Calculated properties

Formula & Space group & Case & Method & Remark & Ionization energy [eV] & experiment \\
\hline
zinc-blende BP(110) surface & - & film thickness 6.4 Å & revPBE & - & 5.70 & - \\
3R-WS$_{2}$ & - & freestanding sheet, 1L & LDA & - & 5.93 & WS2 (R3m): ionisation energy 5.74 eV (film, 1 layer) \\
cubic MgO(001) surface & Fm-3m, No. 225 & film thickness 4.2 Å & PBE & - & 5.28 & MgO (Fm-3m): ionisation energy 6.7 eV (MIES) \\
monoclinic MoWS$_{2}$Se$_{2}$ & Cm, No. 8 & freestanding sheet, 1L & PBEsol & doubtful & 5.27 & - \\
4H-SnS$_{2}$ & P6$_{3}$mc, No. 186 & freestanding sheet, 4 layers thick & PBE+D3 & - & 6.70 & SnS2 (P-3m1): ionisation energy 6.44 eV (single crystal, 300 K, slight surface contamination, possible band bending, XPS) \\
stishovite (SiO2) & P42/mnm & (001) surface, 6.7 Å film & PBE & - & 6.90 & SiO2 (amorphous): ionisation energy 9.4 eV \\
trigonal Cd$_{2}$SeTe(11-20) surface & P3m1, No. 156 & film thickness 9.1 Å & revPBE & - & 5.51 & - \\
monoclinic Ag$_{3}$LiCl$_{4}$(100) surface & C2/m, No. 12 & film thickness 6.4 Å & HSE06@PBE & - & 6.96 & - \\
rock-salt PbTe(110) surface & Fm-3m, No. 225 & film thickness 11.6 Å & PBE0@PBE & - & 5.18 & PbTe (Fm-3m): ionisation energy 5 eV (photoemission threshold) \\
rhombohedral Ga$_{2}$TeSe & R3m, No. 160 & freestanding sheet, 4 layers thick & rSCAN & doubtful & 4.41 & - \\
rhombohedral Sb$_{2}$Se$_{2}$Te & R3m, No. 160 & freestanding sheet, 2 layers thick & PBE+D3(BJ) & doubtful & 5.39 & - \\
sudovikovite (PtSe$_{2}$) & - & freestanding sheet, 1L & LDA & - & 5.90 & - \\